Computed values

Crystal & Symmetry & System & experiment & Functional & Remark & Result \\
\hline
(010) beta-LiAsSe$_{2}$ surface & - & slab thickness = 10.8 Å & - & revPBE+D3(BJ) & - & ionization potential (IP) 5.06 eV \\
hcp Co & P63/mmc & Ni substituting for Co, 1 in 36 & - & DFT-PBEsol & - & density of states N(E) averaged over approximately E$_{F}$ ± 0.4 eV 0.954 states/eV per atom; spin polarisation of the electronic states near the Fermi level -50.20 %; cell spin magnetic moment 56.66 Bohr magnetons; maximum spin magnetic moment on a single atom 1.674 Bohr magnetons \\
SnTaSe$_{4}$ & P2/m, No. 10 & two-dimensional structure, 1L nanosheet & - & vdW-DF-C09 & - & formation energy from the elements -0.47 eV per atom \\
BiAlV & P3$_{1}$12, No. 151 & - & - & vdW-DF-cx & - & density of states N(E) averaged over approximately E$_{F}$ ± 0.2 eV 0.628 states/eV per atom; spin polarisation of the electronic states near the Fermi level 33.01 %; maximum spin magnetic moment on a single atom 0.650 Bohr magnetons \\
TaSi$_{5}$C$_{6}$ & P3m1, No. 156 & - & - & DFT-PBE & - & density of states N(E) averaged over approximately E$_{F}$ ± 0.4 eV 0.181 states/eV per atom \\
ZnSe & - & film with its surfaces parallel to the (10$\bar{1}$0) planes, ≈10 Å thick, Se → Te substitution at the outermost Se sites & - & DFT (LDA) & - & EA 4.00 eV \\
(100) rutile-type SiO$_{2}$ surface & - & slab thickness = 6.3 Å & SiO2 (amorphous): ionisation energy = 9.4 eV & RPBE & - & ionization potential (IP) 8.61 eV \\
(110) Sn$_{4}$PbTe$_{5}$ surface & I4/mmm, No. 139 & slab thickness = 6.4 Å & - & RPBE & - & surface energy σ 0.05 J/m^2 \\
wurtzite AlSb & P6$_{3}$mc, No. 186 & - & AlSb (cubic, F-43m): formation enthalpy = -50.2 kJ/mol (298 K) & AM05 & doubtful: it includes the strain energy of another functional's geometry & formation energy from the elements -0.10 eV per atom \\
(100) Pt$_{2}$Si surface & I4/mmm, No. 139 & slab thickness = 9.8 Å & - & DFT-PBE & doubtful & density of states N(E) averaged over approximately E$_{F}$ ± 0.2 eV 0.421 states/eV per atom \\
In$_{2}$Cu$_{2}$SSe$_{3}$ & C2, No. 5 & - & CuInS0.5Se1.5 (alloy, I-42d): band gap = 1.0 eV (film, spray pyrolysis) & DFT-PBE & - & calculated band gap 0.00 eV \\
FeCo & Pm$\bar{3}$m, No. 221 & neutral vacancy on the iron sublattice, 32 atoms per supercell & - & DFT-PBEsol & - & cell spin magnetic moment 67.72 Bohr magnetons; maximum spin magnetic moment on a single atom 2.720 Bohr magnetons \\
(0001) hexagonal close-packed Pd surface & - & slab thickness = 13.9 Å & Pd (Fm-3m): work function = 4.99 eV (value at 0 K, vacuum thermionic emission) & DFT-PBEsol & - & WF 5.42 eV \\
(111) α-Li$_{2}$O surface & - & slab thickness = 7.9 Å & bulk Li2O (Fm-3m): band gap = 8.0 eV & HSE06@PBE & - & calculated band gap 4.29 eV \\
Pt$_{3}$Co$_{2}$Fe & P4/mmm, No. 123 & - & - & DFT-PBEsol & - & elastic stiffness coefficient c$_{13}$ 180.3 GPa; elastic stiffness coefficient c$_{33}$ 344.1 GPa; elastic stiffness coefficient c$_{44}$ 141.3 GPa; maximum spin magnetic moment on a single atom 2.830 Bohr magnetons \\
Ge3Si & P3m1 & (11-20) surface, 11.9 Å film, hydrogen-capped & - & LAK & - & calculated band gap 1.45 eV \\
TlAs & - & film with its surfaces parallel to the (110) planes, ≈9 Å thick, As → P substitution at the outermost As sites & - & PBE+D3(BJ) & - & EA 4.57 eV \\
AlGa$_{2}$As$_{3}$ & Cm, No. 8 & neutral vacancy on the arsenic sublattice (next to 1 Al and 3 Ga), 30-atom cell, chemical potentials of the pure elements & - & DFT (LDA) & doubtful: it includes the strain energy of another functional's geometry & E$_{form}$ 3.62 eV \\
(001) NaCl-type LuN surface & - & slab thickness = 11.7 Å & - & MACE-MPA-0 (machine-learned potential) & - & surface energy σ 1.13 J/m^2 \\
(0001) BiLi$_{3}$ surface & P6$_{3}$/mmc, No. 194 & slab thickness = 4.3 Å & BiLi3 (Fm-3m): ionisation energy = 3.6 eV (photoemissive threshold) & r2SCAN+D3(BJ) & - & ionization potential (IP) 3.05 eV \\
TaHf$_{7}$C$_{5}$ & Cm, No. 8 & - & - & DFT-PBEsol & - & D$_{calc}$ 13.03 g/cm3; mean NN distance 2.216 Å; a 11.07 Å; unit-cell edge length b 6.488 Å; length of lattice vector c 6.496 Å; lattice angle β of the conventional cell 125.5 ° \\
(11$\bar{2}$0) Al$_{2}$GaIn$_{2}$As$_{5}$ surface & R3m, No. 160 & slab thickness = 6.2 Å & - & r2SCAN+rVV10 & doubtful: it includes the strain energy of another functional's geometry & surface energy σ 0.82 J/m^2 \\
(100) LaSH surface & P4/nmm, No. 129 & slab thickness = 8.1 Å & - & DFT (r2SCAN) & - & ionization potential (IP) 4.34 eV \\
Ge$_{2}$SSe & P2$_{1}$/m, No. 11 & two-dimensional structure, 3 ML & Ge2SSe (alloy, Pnma): ionisation energy = 5.6 eV (XPS) & SCAN & - & ionization potential (IP) 4.88 eV \\